Computed values

Mo2SBr2 (#63), neutral interstitial O atom, 30 atoms per supercell by HSE06@PBE → computed max. energy gap near EF 1.649 eV, computed energy of the lowest unoccupied state relative to the highest occupied state 1.649 eV; vs observed: undoped Mo2SBr2 (Cmcm): band gap 1.64 eV (292 K, scanning tunnelling spectroscopy)
SnGe5Si2 (#156), Sb at the Sn position, 1-in-4 replacement by r2SCAN meta-GGA → lattice parameter a 4.039 Å, lattice parameter c 13.30 Å, mean dopant-site bond length (CN = 4) 2.633 Å, change in average atomic volume 0.216 %
SnGeSe2 (#26), freestanding sheet, 1L by rev-vdW-DF2 → cleaving energy 0.5 J m⁻²
SrRu2As2 (I4/mmm), (100) surface, 8.3 Å film by GGA-PBE → density of states N(E) averaged over approximately EF ± 0.2 eV 0.833 states/eV per atom
Ti4N4Cl3Br (#42), freestanding sheet, thickness of 2 layers by PBE+D3(BJ) → computed energy band gap 0.4 eV
Sn2S3Se (P3m1), I substituting for S (site 3 of 3), 1 in 12 by PBE+D3(BJ) → substitutional energy 0.3 eV
ZrSSe (#156), freestanding sheet, 1L by rev-vdW-DF2 → CBM effective mass 0.41 m_e
Sb2TeSe (#156), S at the Se position (site 1 of 3), 1-in-12 replacement by r2SCAN+D4 → substitutional energy 0.0 eV
Co7Zr4Ge6 (#229), Ta at the Zr position, 1-in-8 replacement by GGA-PBE → density of states N(E) averaged over approximately EF ± 0.4 eV 0.578 states/eV per atom
Zr3Hf2N5(100) surface (#12), thickness t = 13.9 Å by GGA-PBEsol → density of states N(E) averaged over approximately EF ± 0.2 eV 0.327 states/eV per atom
yttrium niobate (YNbO4) (#13), (001) surface plane, thickness t = 5.3 Å by SevenNet-l3i5 (machine-learned potential) → specific surface energy 0.7 J m⁻²
Na3K3Sb2O8 (#3) by MACE-MPA-0+D3(BJ) (machine-learned potential) → E_form -1.8 eV atom⁻¹